Calculated properties

crystal, symmetry, measured, method, remark, result
In5CoCe, P4/mmm, -, vdW-DF3-opt2, -, Ce spin moment 0.74 Bohr magnetons; Co spin moment 0.01 Bohr magnetons
CdHgSBr, Cmmm, -, optB88-vdW, -, volume per atom 27.9 Å³/atom
YBCO (Ba2YCu3O7), -, -, RPBE, -, Cu spin moment 0.00 Bohr magnetons
Th3P4-type La3S4, -, a = 8.748 Å (Th3P4 type), DFT-HSE06, -, a-axis lattice constant 8.715 Å
LuN, Fm-3m, volume 13.53 Å³/atom (diffraction), BEEF-vdW, -, volume per atom 13.7 Å³/atom
TbB4, P4/mbm, -, revPBE, -, E_form -0.59 eV/atom
α-manganese(II) molybdate, -, -, revPBE+D3, D3 may have made this false; in its own antiferromagnetic order, net magnetic moment μ 0.00 Bohr magnetons per atom
L12 trinickel silicide, -, -, PBE0, -, volume per atom 10.3 Å³/atom
Mg10Si3O14(OH)4, Pnn2, "Mg10Si3O14(OH)4 (superhydrous phase B, Pnnm): bulk modulus 142.6 GPa (quartz pressure standard, diamond anvil cell)", DFT-r2SCAN, -, K0 152 GPa
ZnAl2O4 spinel, Fd-3m, -, revPBE, -, computed min. direct gap 3.80 eV
tetragonal cerium dicarbide, -, volume 16.21 Å³/atom (diffraction), "MACE-MPA-0 (a learned potential that was trained on PBE), at its own relaxed structure and not DFT's", -, volume per atom 14.9 Å³/atom
Au3Hf, Pmmn, -, revPBE+D3, -, volume per atom 17.5 Å³/atom
Eu9MgB20O41S2, P63/m, -, r2SCAN+D4, -, volume per atom 10.1 Å³/atom
AlB2-type scandium diboride, -, "formation enthalpy -307 kJ/mol (298 K, solute-solvent drop calorimetry)", HSE06+D3, -, E_form -1.00 eV/atom
chalcostibite copper antimony disulphide, Pnma, -, DFT-r2SCAN, the highest of several in any direction, longitudinal optical phonon frequency at the Γ point 346 cm⁻¹
3C-metallic silver, -, "a = 4.09 Å (fcc, 300 K, derived from recommended density)", PBE+D3, -, a-axis lattice constant 4.073 Å
nickel tantalate, P4_2/mnm, "a = 4.7, c = 9.1 Å (trirutile)", HSE06+D3, D3 may have made this false, a-axis lattice constant 4.698 Å; c-axis lattice parameter 9.068 Å
KDP-type monoammonium arsenate, -, "refractive index 1.5766 (tetragonal, at 589 nm, in the basal plane)", PBE+D3, "of the electrons alone, at long wavelengths", refractive index n 1.61; linear birefringence 0.102
cubic perovskite KMnF3, Pm-3m, -, BEEF-vdW, -, E_form -2.80 eV/atom
chalcopyrite silver aluminium diselenide, I-42d, volume 23.83 Å³/atom (diffraction), DFT-PBEsol, -, volume per atom 24.1 Å³/atom
uvarovite (Cr2Ca3Si3O12), -, volume 10.79 Å³/atom (diffraction), "PBEsol, at 300 K with vibrations, on the crystal relaxed again in that", -, volume per atom 10.8 Å³/atom
wulfenite (lead molybdenum oxide), -, "C33 93.2 GPa (single crystal), C44 26.7 GPa (experiment of Coquin 1971), C66 33.7 GPa (experiment of Coquin 1971)", AM05, -, elastic constant C33 89.4 GPa; elastic constant C44 24.0 GPa; elastic constant C66 35.8 GPa
La4FeSb2Se10, Pbcm, -, revPBE+D3, D3 may have made this false, computed E_gap 0.16 eV
Nb4Ba5O15, P-3m1, -, RPBE, "of the electrons alone, at long wavelengths", refractive index n 2.21; linear birefringence 0.151